AuPb3 (I-42m): calculated and measured properties

Lattice constant c: measured: 5.878 Å (tetragonal, diffraction); 5.877 Å (diffraction) | calculated: GGA-PBEsol 5.916 Å; r²SCAN 5.994 Å
Band gap: measured: 0 eV (a metal, no gap) | calculated: HSE12s 0.00 eV; r²SCAN+rVV10 0.00 eV; MS-B86bl 0.00 eV; HSE 0.00 eV; DFT-LDA 0.00 eV; r²SCAN 0.00 eV; GGA-PBEsol 0.00 eV
Volume: measured: 26.27 Å³/atom (diffraction) | calculated: EAM (force field) 27.51 Å³/atom; GGA-PBEsol 26.53 Å³/atom; r²SCAN+rVV10 26.85 Å³/atom; PET-OMAD-S (machine-learned potential) 26.53 Å³/atom; r²SCAN 27.5 Å³/atom
Lattice constant a: measured: 11.959 Å (diffraction); 11.958 Å (tetragonal, diffraction) | calculated: GGA-PBEsol 11.98 Å; r²SCAN 12.12 Å